DFT results

Compound  Symmetry  System  Functional  Remark  Result  expt.
Hf$_2$SnS$_2$Se$_4$  P3m1, #156  -1% strain applied along the [11-20] axis  rVV10  without LO-TO splitting  highest zone-center phonon 309 cm⁻¹  -
AlBNP  P3m1, #156  -2% strain applied along the [1-100] axis  SCAN  -  energy relative to the unstrained cell 5.508 meV/atom; uniaxial stress, positive in tension -7.639 GPa  -
InAlSb$_2$  P-4m2, #115  -  PBEsol on HSE06 bands + spin-orbit coupling  -  hole mobility at 300 K (mean over directions) 606.7 cm²/(V s); hole mobility at 300 K (in the basal plane) 660.8 cm²/(V s); hole mobility at 300 K (along c) 498.6 cm²/(V s)  Al0.5In0.5Sb (alloy, F-43m): hole mobility = 80 cm²/(V s) (298 K); In0.5Al0.5Sb (alloy, F-43m): hole mobility = 80 cm²/(V s) (298 K, p-type)
La$_3$Zn$_2$Si  Cmmm, #65  -  PET-OMat-S (machine-learned potential)  -  lowest optical phonon at the zone centre (negative if imaginary) 28.55 cm⁻¹  -
hexagonal titanium diboride  -  -  LDA  -  volume 8 Å³ per atom  volume = 8.59 Å³/atom (diffraction)
InGaB2P4  Amm2  -  HSE  -  formation energy -0.1 eV per atom  -
TiTa$_3$Si$_2$  Fmm2, #42  -  TPSS  -  density of states within about 0.2 eV of the Fermi level 0.608 states/eV per atom  -
Ti$_4$ZnPt  Cmmm, #65  -  r²SCAN+SOC  -  computed band gap 0.0 eV  -
Cd$_2$TeSe  P-4m2, #115  -  PET-OMAD-S (machine-learned potential)  -  bulk modulus 45 GPa  -
Ca3In2As4  C2/m  -  GGA-PBEsol  -  elastic Debye temperature 246.3 K  -
zinc-blende gallium antimonide  F-43m, #216  -  PET-OMAD-S (machine-learned potential)  -  volume 29 Å³ per atom  -
TaPdIn  Cmcm  -  MACE-MPA-0 (machine-learned potential)  -  shear modulus (Hill average) 45.72 GPa; Young's modulus (Hill average) 123.2 GPa; Poisson's ratio (Hill average) 0.348; longitudinal speed of sound in a polycrystal 3.953 km/s; transverse speed of sound in a polycrystal 1.910 km/s; elastic Debye temperature 244.9 K  -
HfZr$_3$Pt$_2$N$_2$  P3m1, #156  -  MACE-MPA-0 (machine-learned potential)  -  volume 16 Å³ per atom  -
MgScPtZn  F-43m, #216  -  HSE  -  volume 17 Å³ per atom  -
Mn$_3$Pb  Fm-3m, #225  lattice fixed to that of Mn$_3$Ge  r²SCAN+rVV10  -  computed band gap 0.0 eV  -
Cd$_3$Hg$_2$Te$_5$  I-4m2, #119  -  PBEsol0+SOC  -  computed band gap 1.1 eV  -
MgCd$_2$HgTe$_4$  P-42m, #111  P = 1 GPa  SG4  -  computed band gap 0.7 eV  -
Ti3VC2Sn2  P3m1  -  PET-OMAD-S (machine-learned potential)  -  volume 14 Å³ per atom  -
Ge$_2$Si  P3m1, #156  -1.5% (0001) biaxial strain  r²SCAN  -  energy relative to the unstrained cell 6.658 meV/atom; mean in-plane stress, positive in tension -3.181 GPa  -
SrCu$_2$O$_2$  I4$_1$/amd, #141  -1% strain applied along the [001] axis  GGA-PBEsol  -  lowest optical phonon at the zone centre (negative if imaginary) 51.52 cm⁻¹; mean electronic relative permittivity 6.280; long-wavelength refractive index (mean over directions) 2.506; birefringence (extraordinary less ordinary index) -0.078  -
Sc$_3$GaSi$_2$  Immm, #71  -  r²SCAN  -  density of states within about 0.4 eV of the Fermi level 0.493 states/eV per atom; highest zone-centre vibration of the computed cell 335.8 cm⁻¹  -
SrMgZn$_2$  Amm2, #38  -  HSE  -  density of states within about 0.2 eV of the Fermi level 0.426 states/eV per atom; mean Fermi velocity 6.962 10⁵ m/s  -
NaSrTlCl$_6$  P312, #149  -  MACE-MPA-0 (machine-learned potential)  without LO-TO splitting  highest zone-center phonon 225 cm⁻¹  -
SrOs2O6  P-31m  +1.5% biaxial strain in the (0001) plane, other dimensions held  SevenNet-l3i5 (machine-learned potential)  without LO-TO splitting  highest zone-center phonon 649 cm⁻¹  -
BeZn2SeTeS  Cm  -  GGA-PBEsol  -  static dielectric constant 10  -
NbIrCoAl  F-43m, #216  -  r²SCAN-L  -  density of states within about 0.2 eV of the Fermi level 0.202 states/eV per atom; mean Fermi velocity 1.880 10⁵ m/s; spin polarisation near the Fermi level 94.23 %; largest spin moment on one atom 1.594 μB  -
Mg3Zn3S4Te2  P3m1  -  MACE-MPA-0 (machine-learned potential)  -  volume 25 Å³ per atom  -
V$_3$Ni$_2$  I4/mmm, #139  -1% strain applied along the [001] axis  r²SCAN  without LO-TO splitting  highest zone-center phonon 323 cm⁻¹  -
PbSn  Pmma  -  PET-OMAD-S (machine-learned potential)  -  volume 38 Å³ per atom  -
BaAg$_2$Te$_2$  P-3m1, #164  -  LDA  doubtful: it includes the strain energy of another functional's geometry  formation energy -0.7 eV per atom  -
MnGaGe  P4/nmm, #129  -  HISS  -  density of states within about 0.2 eV of the Fermi level 0.250 states/eV per atom; spin polarisation near the Fermi level -2.39 %; largest spin moment on one atom 4.287 μB  ordered moment = 1.66 μB (Cu2Sb type, for Mn, M(I) site)
CoCu$_5$  P4/mmm, #123  lattice fixed to that of CoPt$_5$  vdW-DF-C09  -  density of states within about 0.2 eV of the Fermi level 0.741 states/eV per atom; spin polarisation near the Fermi level -54.12 %; largest spin moment on one atom 1.811 μB  -